With r2SCAN+D3, we obtain for Se in C2/m a V/N of 25.7 A^3/atom. As measured, Se (P21/c) has a volume of 28.47 Å³/atom (173 K, diffraction).
Calculations on the manganese titanium oxide MnTiO4 in P2/c with r2SCAN+U yield a V/N of 9.7 A^3/atom.
With r2SCAN+rVV10, we obtain for the thallium protactinium selenide Tl3PaSe4 in P2/c a V/N of 31.1 A^3/atom.
With r2SCAN, we obtain for Rb3KAs2O5 in Cm a V/N of 20.9 A^3/atom.
With r2SCAN, we obtain for the lutetium lead carbide Lu2PbC in P6_3/mmc a V/N of 21.0 A^3/atom.
With r2SCAN+rVV10, we obtain for Au(AsF6)F2 in P-1 a V/N of 13.5 A^3/atom.
Calculations on TlBO3 in R-3c with r2SCANh yield a V/N of 11.4 A^3/atom.
Calculations on chalcopyrite LiInSe2 with r2SCAN+rVV10 yield a V/N of 25.9 A^3/atom.
With r2SCAN, we obtain for the rubidium silver telluride RbAgTe in Pmma a V/N of 37.7 A^3/atom.
With r2SCAN, we obtain for NaBO2 in P21/c a V/N of 11.0 A^3/atom. Experimentally, NaBO2 (R-3c) has a volume of 11.08 Å³/atom (diffraction).
Calculations on intermetallic Sc2Ni2Pb in Cmmm with r2SCAN yield a V/N of 17.9 A^3/atom.
Calculations on intermetallic FeCoPt in Imm2 with r2SCAN yield a V/N of 13.0 A^3/atom.
With r2SCAN+rVV10, we obtain for the copper gallium iodide CuGaI4 in P-42c a V/N of 34.8 A^3/atom. In the lab, CuGaI4 (I-4) shows a volume of 35.91 Å³/atom (diffraction).
With PBE, we obtain for intermetallic TbPd2Zn in Fm-3m a V/N of 18.3 A^3/atom.
With r2SCAN, we obtain for intermetallic Hf3Pb in R3m a V/N of 23.2 A^3/atom.
With r2SCAN+rVV10, we obtain for BrCl in C2/m a V/N of 33.1 A^3/atom.
With r2SCAN+D4, we obtain for the bismuth aluminum iodide Bi4Al3I13 in Cm a V/N of 43.3 A^3/atom.
Calculations on the cobalt sulfide CoS in Cccm with r2SCAN yield a V/N of 16.3 A^3/atom. As measured, CoS (P63/mmc) has a volume of 12.66 Å³/atom (diffraction).
With r2SCAN+D4, we obtain for AsO2F in P-1 a V/N of 13.3 A^3/atom.
With r2SCAN, we obtain for brownmillerite Ca2MnAlO5 a V/N of 11.9 A^3/atom. In experiments on Ca2MnAlO5 (Ima2), the volume is 11.87 Å³/atom (diffraction).
Calculations on La2NiFeO6 in P21/c with r2SCAN+U yield a V/N of 11.8 A^3/atom.
Calculations on the iron oxide Fe2O3 in P6/mmm with PBE yield a V/N of 22.9 A^3/atom. Experiment gives Fe2O3 (R-3c) a volume of 10.06 Å³/atom (diffraction).
With r2SCAN+U, we obtain for the cesium nickel palladium fluoride Cs2NiPdF6 in Fm-3m a V/N of 15.6 A^3/atom.
With PBEsol, we obtain for the potassium lead oxide K4PbO3 in P2_1 a V/N of 23.3 A^3/atom. In the lab, K4PbO3 (Pbca) shows a volume of 21.81 Å³/atom (diffraction).
With PBE, we obtain for YMnGe in Pnma a V/N of 19.4 A^3/atom. Measurements on it find a volume of 19.69 Å³/atom (diffraction).
With PBE, we obtain for La5As2Te in I4/mcm a V/N of 29.8 A^3/atom.
Calculations on Mn2GeO6 in P4_2/mnm with r2SCAN yield a V/N of 9.2 A^3/atom.
With PBE0, we obtain for scheelite-type ThGeO4 a V/N of 12.7 A^3/atom. In experiments on ThGeO4 (I41/amd), the volume is 14.24 Å³/atom (diffraction).
Calculations on the iron telluride Fe3Te in P-3m1 with r2SCAN yield a V/N of 17.5 A^3/atom.
With r2SCAN, we obtain for intermetallic YRhPt2 in P4/mmm a V/N of 16.8 A^3/atom.
With r2SCAN+U, we obtain for the potassium cobalt vanadium oxide KCoVO4 in I-4 a V/N of 18.0 A^3/atom.
Calculations on CoCl2·2H2O in Immm with PBE yield a V/N of 13.5 A^3/atom. Experiment gives CoH4Cl2O2 (C2/m) a volume of 12.02 Å³/atom (5 K, diffraction).